First-principles data

Within Boltzmann equation in r²SCAN, Sc4Ga2O [I4/mmm] (remark: without scattering by electrons; metallic, and in good metals electrons carry most of the heat; the lattice part leaves out scattering by electrons, so may be too high) is found to have a ratio of maximum to minimum directional lattice thermal conductivity at room temperature from the Boltzmann transport equation with the r2SCAN functional of 2.92, a smallest principal value of the lattice thermal conductivity tensor at room temperature calculated with the r²SCAN functional of 2.87 W/(m·K) and a BTE-calculated mean phonon thermal conductivity κ_ph at room temperature using the r²SCAN functional of 6.55 W/(m·K).
Within Boltzmann equation in r²SCAN, V5S8 [C2/m] (remark: without scattering by spins) is found to have a ratio of maximum to minimum directional lattice thermal conductivity at room temperature from the Boltzmann transport equation with the r2SCAN functional of 1.53, a minimum over directions of the lattice thermal conductivity κ_l at room temperature from r2SCAN Boltzmann transport of 5.03 W/(m·K) and a mean phonon thermal conductivity at room temperature calculated with the r2SCAN functional of 6.62 W/(m·K).
Within Boltzmann equation in r²SCAN, K2Cd3GeP4 [Cm] (remark: without scattering by electrons; metallic, and in good metals electrons carry most of the heat; the lattice part leaves out scattering by electrons, so may be too high) is found to have a ratio of maximum to minimum directional lattice thermal conductivity at room temperature from the Boltzmann transport equation with the r2SCAN functional of 2.45, a minimum over directions of the lattice thermal conductivity κ_l at room temperature from r2SCAN Boltzmann transport of 0.45 W/(m·K) and a BTE-calculated mean phonon thermal conductivity κ_ph at room temperature using the r²SCAN functional of 0.75 W/(m·K).
Pb4ZrTi3O12 [I4mm] was studied in Boltzmann equation in r²SCAN, where its ratio of maximum to minimum directional lattice thermal conductivity at room temperature from the Boltzmann transport equation with the r2SCAN functional equals 1.65, its minimum over directions of the lattice thermal conductivity κ_l at room temperature from r2SCAN Boltzmann transport equals 1.43 W/(m·K), its mean fractional phonon linewidth at room temperature from r²SCAN Boltzmann transport calculations equals 5.60 % and its mean phonon thermal conductivity at room temperature calculated with the r2SCAN functional equals 2.06 W/(m·K).
Within Boltzmann equation in r²SCAN, Ni2V2O7 [P21/c] (remark: without scattering by spins) is found to have a ratio of maximum to minimum directional lattice thermal conductivity at room temperature from the Boltzmann transport equation with the r2SCAN functional of 1.21, a minimum over directions of the lattice thermal conductivity κ_l at room temperature from r2SCAN Boltzmann transport of 7.83 W/(m·K), a BTE-calculated mean phonon thermal conductivity κ_ph at room temperature using the r²SCAN functional of 8.86 W/(m·K) and a direction-averaged κ_L (r2SCAN, 300 K, 50 nm grains) of 4 W/(m·K).
Within Boltzmann equation in r²SCAN, Y5AuTe4 [I4/m] (remark: without scattering by electrons; metallic, and in good metals electrons carry most of the heat; the lattice part leaves out scattering by electrons, so may be too high) is found to have a ratio of maximum to minimum directional lattice thermal conductivity at room temperature from the Boltzmann transport equation with the r2SCAN functional of 1.81, a minimum over directions of the lattice thermal conductivity κ_l at room temperature from r2SCAN Boltzmann transport of 6.29 W/(m·K) and a mean phonon thermal conductivity at room temperature calculated with the r2SCAN functional of 8 W/(m·K).
ordered In0.875Al0.125As [F-43m] was studied in Boltzmann equation in r²SCAN+rVV10, where its ratio of maximum to minimum directional lattice thermal conductivity at room temperature from the Boltzmann transport equation with the r2SCAN functional equals 1.00, its minimum over directions of the lattice thermal conductivity κ_l at room temperature from r2SCAN Boltzmann transport equals 15.68 W/(m·K), its mean fractional phonon linewidth at room temperature from r²SCAN Boltzmann transport calculations equals 0.82 % and its BTE-calculated mean phonon thermal conductivity κ_ph at room temperature using the r²SCAN functional equals 15.68 W/(m·K).
Gd3AlO [Pm-3m] was studied in Boltzmann equation in r²SCAN+rVV10 (remark: without scattering by electrons or spins; metallic, and in good metals electrons carry most of the heat; the lattice part leaves out scattering by electrons, so may be too high), where its ratio of maximum to minimum directional lattice thermal conductivity at room temperature from the Boltzmann transport equation with the r2SCAN functional equals 1.00, its minimum over directions of the lattice thermal conductivity κ_l at room temperature from r2SCAN Boltzmann transport equals 7.97 W/(m·K) and its isotropically averaged lattice contribution to the thermal conductivity at room temperature (vdW-corrected r2SCAN) equals 7.97 W/(m·K).
Ag2FeSnS4 [I-42m] was studied in Boltzmann equation in r²SCAN (remark: without scattering by spins), where its ratio of maximum to minimum directional lattice thermal conductivity at room temperature from the Boltzmann transport equation with the r2SCAN functional equals 1.69, its minimum over directions of the lattice thermal conductivity κ_l at room temperature from r2SCAN Boltzmann transport equals 0.94 W/(m·K) and its BTE-calculated mean phonon thermal conductivity κ_ph at room temperature using the r²SCAN functional equals 1.37 W/(m·K).
Within Boltzmann equation in r²SCAN+rVV10, MgHgSn2P4 [I-4] is found to have a ratio of maximum to minimum directional lattice thermal conductivity at room temperature from the Boltzmann transport equation with the r2SCAN functional of 1.25, a minimum over directions of the lattice thermal conductivity κ_l at room temperature from r2SCAN Boltzmann transport of 3.84 W/(m·K), a mean fractional phonon linewidth ⟨Γ/ω⟩ at room temperature from vdW-corrected r²SCAN of 0.9 % and a BTE-calculated mean phonon thermal conductivity κ_ph at room temperature using the r²SCAN functional of 4.48 W/(m·K).
Within Boltzmann equation in r²SCAN, SrMn4O8 [C2/m] (remark: without scattering by spins) is found to have a ratio of maximum to minimum directional lattice thermal conductivity at room temperature from the Boltzmann transport equation with the r2SCAN functional of 3.09, a smallest principal value of the lattice thermal conductivity tensor at room temperature calculated with the r²SCAN functional of 4.89 W/(m·K) and a BTE-calculated mean phonon thermal conductivity κ_ph at room temperature using the r²SCAN functional of 9.43 W/(m·K).
rutile GeO2 [P42/mnm] was studied in Boltzmann equation in r²SCAN, where its ratio of maximum to minimum directional lattice thermal conductivity at room temperature from the Boltzmann transport equation with the r2SCAN functional equals 1.60, its minimum over directions of the lattice thermal conductivity κ_l at room temperature from r2SCAN Boltzmann transport equals 39.02 W/(m·K), its mean relative phonon linewidth at room temperature (r2SCAN) equals 0.9 % and its BTE-calculated mean phonon thermal conductivity κ_ph at room temperature using the r²SCAN functional equals 46.78 W/(m·K). Experiment gives GeO2 (P42/mnm) a thermal conductivity of 52.9 W/(m K) (film, 1100 nm, along c, 300 K, time-domain thermoreflectance).
Within Boltzmann equation in r²SCAN, Ga8BiAs7 [F-43m] is found to have a ratio of maximum to minimum directional lattice thermal conductivity at room temperature from the Boltzmann transport equation with the r2SCAN functional of 1.00, a minimum over directions of the lattice thermal conductivity κ_l at room temperature from r2SCAN Boltzmann transport of 18.41 W/(m·K), a mean fractional phonon linewidth at room temperature from r²SCAN Boltzmann transport calculations of 0.50 % and a mean phonon thermal conductivity at room temperature calculated with the r2SCAN functional of 18.4 W/(m·K).
Y4In2O [P21/m] was studied in Boltzmann equation in r²SCAN (remark: without scattering by electrons or spins; metallic, and in good metals electrons carry most of the heat; the lattice part leaves out scattering by electrons, so may be too high), where its ratio of maximum to minimum directional lattice thermal conductivity at room temperature from the Boltzmann transport equation with the r2SCAN functional equals 1.48, its minimum over directions of the lattice thermal conductivity κ_l at room temperature from r2SCAN Boltzmann transport equals 1.68 W/(m·K) and its BTE-calculated mean phonon thermal conductivity κ_ph at room temperature using the r²SCAN functional equals 2.03 W/(m·K).
Mg3SeS2 [Cc] was studied in Boltzmann equation in r²SCAN, where its ratio of maximum to minimum directional lattice thermal conductivity at room temperature from the Boltzmann transport equation with the r2SCAN functional equals 1.22, its minimum over directions of the lattice thermal conductivity κ_l at room temperature from r2SCAN Boltzmann transport equals 12.11 W/(m·K), its mean fractional phonon linewidth at room temperature from r²SCAN Boltzmann transport calculations equals 0.68 % and its mean phonon thermal conductivity at room temperature calculated with the r2SCAN functional equals 13.43 W/(m·K).
Within Boltzmann equation in r²SCAN, Gd3AuO6 [P-1] (remark: without scattering by spins) is found to have a ratio of maximum to minimum directional lattice thermal conductivity at room temperature from the Boltzmann transport equation with the r2SCAN functional of 1.48, a minimum over directions of the lattice thermal conductivity κ_l at room temperature from r2SCAN Boltzmann transport of 5.25 W/(m·K) and a mean phonon thermal conductivity at room temperature calculated with the r2SCAN functional of 6.65 W/(m·K).
Cu3AsSe2S2 [C2] was studied in Boltzmann equation in r²SCAN (remark: without scattering by electrons), where its ratio of maximum to minimum directional lattice thermal conductivity at room temperature from the Boltzmann transport equation with the r2SCAN functional equals 1.09, its minimum over directions of the lattice thermal conductivity κ_l at room temperature from r2SCAN Boltzmann transport equals 3.47 W/(m·K) and its mean phonon thermal conductivity at room temperature calculated with the r2SCAN functional equals 3.61 W/(m·K).
Within Boltzmann equation in r²SCAN, In2SnTe [I-42d] (remark: without scattering by electrons) is found to have a ratio of maximum to minimum directional lattice thermal conductivity at room temperature from the Boltzmann transport equation with the r2SCAN functional of 1.07, a smallest principal value of the lattice thermal conductivity tensor at room temperature calculated with the r²SCAN functional of 3.99 W/(m·K) and a BTE-calculated mean phonon thermal conductivity κ_ph at room temperature using the r²SCAN functional of 4.18 W/(m·K).
Within Boltzmann equation in r²SCAN, GaAl2P3 [Cc] is found to have a ratio of maximum to minimum directional lattice thermal conductivity at room temperature from the Boltzmann transport equation with the r2SCAN functional of 1.13, a minimum over directions of the lattice thermal conductivity κ_l at room temperature from r2SCAN Boltzmann transport of 35.41 W/(m·K), a mean fractional phonon linewidth at room temperature from r²SCAN Boltzmann transport calculations of 0.40 % and a mean phonon thermal conductivity at room temperature calculated with the r2SCAN functional of 37.9 W/(m·K).
Within Boltzmann equation in r²SCAN, Hg3CdTe4 [P-43m] (remark: without scattering by electrons) is found to have a ratio of maximum to minimum directional lattice thermal conductivity at room temperature from the Boltzmann transport equation with the r2SCAN functional of 1.00, a minimum over directions of the lattice thermal conductivity κ_l at room temperature from r2SCAN Boltzmann transport of 0.76 W/(m·K) and a BTE-calculated mean phonon thermal conductivity κ_ph at room temperature using the r²SCAN functional of 0.76 W/(m·K).
Within Boltzmann equation in r²SCAN, CoPt3O6 [Cmmm] (remark: without scattering by spins) is found to have a ratio of maximum to minimum directional lattice thermal conductivity at room temperature from the Boltzmann transport equation with the r2SCAN functional of 1.73, a minimum over directions of the lattice thermal conductivity κ_l at room temperature from r2SCAN Boltzmann transport of 19.39 W/(m·K) and a mean phonon thermal conductivity at room temperature calculated with the r2SCAN functional of 25.25 W/(m·K).
HgInAsSe [R3m] was studied in Boltzmann equation in r²SCAN (remark: without scattering by electrons), where its ratio of maximum to minimum directional lattice thermal conductivity at room temperature from the Boltzmann transport equation with the r2SCAN functional equals 1.63, its smallest principal value of the lattice thermal conductivity tensor at room temperature calculated with the r²SCAN functional equals 1.17 W/(m·K) and its BTE-calculated mean phonon thermal conductivity κ_ph at room temperature using the r²SCAN functional equals 1.66 W/(m·K).
Y2PbTe [I41/amd] was studied in Boltzmann equation in r²SCAN+rVV10 (remark: without scattering by electrons; metallic, and in good metals electrons carry most of the heat; the lattice part leaves out scattering by electrons, so may be too high), where its ratio of maximum to minimum directional lattice thermal conductivity at room temperature from the Boltzmann transport equation with the r2SCAN functional equals 1.98, its minimum over directions of the lattice thermal conductivity κ_l at room temperature from r2SCAN Boltzmann transport equals 9.45 W/(m·K) and its isotropically averaged lattice contribution to the thermal conductivity at room temperature (vdW-corrected r2SCAN) equals 15.6 W/(m·K).
Within Boltzmann equation in r²SCAN+rVV10, Cu3GaTe4 [Pmn21] (remark: without scattering by electrons; metallic, and in good metals electrons carry most of the heat; the lattice part leaves out scattering by electrons, so may be too high) is found to have a ratio of maximum to minimum directional lattice thermal conductivity at room temperature from the Boltzmann transport equation with the r2SCAN functional of 1.42, a minimum over directions of the lattice thermal conductivity κ_l at room temperature from r2SCAN Boltzmann transport of 8.30 W/(m·K), a BTE-calculated mean phonon thermal conductivity κ_ph at room temperature using the r²SCAN functional of 9.59 W/(m·K) and a r²SCAN+rVV10 κ_l,avg at room temperature and grain size d = 20 nm of 2.24 W/(m·K).
NiSc7Br12 [R-3] was studied in Boltzmann equation in r²SCAN (remark: without scattering by spins), where its ratio of maximum to minimum directional lattice thermal conductivity at room temperature from the Boltzmann transport equation with the r2SCAN functional equals 1.31, its minimum over directions of the lattice thermal conductivity κ_l at room temperature from r2SCAN Boltzmann transport equals 1.05 W/(m·K) and its mean phonon thermal conductivity at room temperature calculated with the r2SCAN functional equals 1.15 W/(m·K).
ordered Sr0.8Ca0.2O [I4/m] was studied in Boltzmann equation in r²SCAN, where its ratio of maximum to minimum directional lattice thermal conductivity at room temperature from the Boltzmann transport equation with the r2SCAN functional equals 1.03, its minimum over directions of the lattice thermal conductivity κ_l at room temperature from r2SCAN Boltzmann transport equals 6.40 W/(m·K), its mean relative phonon linewidth at room temperature (r2SCAN) equals 3.6 % and its BTE-calculated mean phonon thermal conductivity κ_ph at room temperature using the r²SCAN functional equals 6.47 W/(m·K).
Within Boltzmann equation in r²SCAN, PdSnF6 [R-3] (remark: without scattering by spins) is found to have a ratio of maximum to minimum directional lattice thermal conductivity at room temperature from the Boltzmann transport equation with the r2SCAN functional of 1.41, a minimum over directions of the lattice thermal conductivity κ_l at room temperature from r2SCAN Boltzmann transport of 4.77 W/(m·K) and a mean phonon thermal conductivity at room temperature calculated with the r2SCAN functional of 5.42 W/(m·K).
Within Boltzmann equation in r²SCAN, CuMnGaSe3 [Cm] (remark: without scattering by spins) is found to have a ratio of maximum to minimum directional lattice thermal conductivity at room temperature from the Boltzmann transport equation with the r2SCAN functional of 1.26, a minimum over directions of the lattice thermal conductivity κ_l at room temperature from r2SCAN Boltzmann transport of 4.98 W/(m·K) and a mean phonon thermal conductivity at room temperature calculated with the r2SCAN functional of 5.56 W/(m·K).
Within Boltzmann equation in r²SCAN+rVV10, Mg2CdZn2Se5 [Imm2] is found to have a ratio of maximum to minimum directional lattice thermal conductivity at room temperature from the Boltzmann transport equation with the r2SCAN functional of 1.63, a minimum over directions of the lattice thermal conductivity κ_l at room temperature from r2SCAN Boltzmann transport of 4.89 W/(m·K), a mean fractional phonon linewidth ⟨Γ/ω⟩ at room temperature from vdW-corrected r²SCAN of 1.1 % and a BTE-calculated mean phonon thermal conductivity κ_ph at room temperature using the r²SCAN functional of 6.47 W/(m·K).
diamond cubic Si [Fd-3m] was studied in Boltzmann equation in r²SCAN, where its ratio of maximum to minimum directional lattice thermal conductivity at room temperature from the Boltzmann transport equation with the r2SCAN functional equals 1.00, its minimum over directions of the lattice thermal conductivity κ_l at room temperature from r2SCAN Boltzmann transport equals 159.73 W/(m·K), its mean relative phonon linewidth at room temperature (r2SCAN) equals 0.3 % and its BTE-calculated mean phonon thermal conductivity κ_ph at room temperature using the r²SCAN functional equals 159.73 W/(m·K). In experiments on Si (Fd-3m), the thermal conductivity is 148 W/(m K) (diamond).
Zn2SnSiAs4 [I-4] was studied in Boltzmann equation in r²SCAN, where its ratio of maximum to minimum directional lattice thermal conductivity at room temperature from the Boltzmann transport equation with the r2SCAN functional equals 1.03, its minimum over directions of the lattice thermal conductivity κ_l at room temperature from r2SCAN Boltzmann transport equals 14.60 W/(m·K), its mean relative phonon linewidth at room temperature (r2SCAN) equals 0.6 % and its BTE-calculated mean phonon thermal conductivity κ_ph at room temperature using the r²SCAN functional equals 14.94 W/(m·K).
zinc-blende BeSe was studied in Boltzmann equation in r²SCAN, where its ratio of maximum to minimum directional lattice thermal conductivity at room temperature from the Boltzmann transport equation with the r2SCAN functional equals 1.00, its minimum over directions of the lattice thermal conductivity κ_l at room temperature from r2SCAN Boltzmann transport equals 100.24 W/(m·K), its mean relative phonon linewidth at room temperature (r2SCAN) equals 0.2 % and its BTE-calculated mean phonon thermal conductivity κ_ph at room temperature using the r²SCAN functional equals 100.24 W/(m·K).